Simulation summary

chalcopyrite AgGaS2 [I-42d]; HSE06 hybrid DFT; calculated band gap Eg: 2.28 eV; vs expt.: band gap 2.7 eV (77 K, photoluminescence excitation)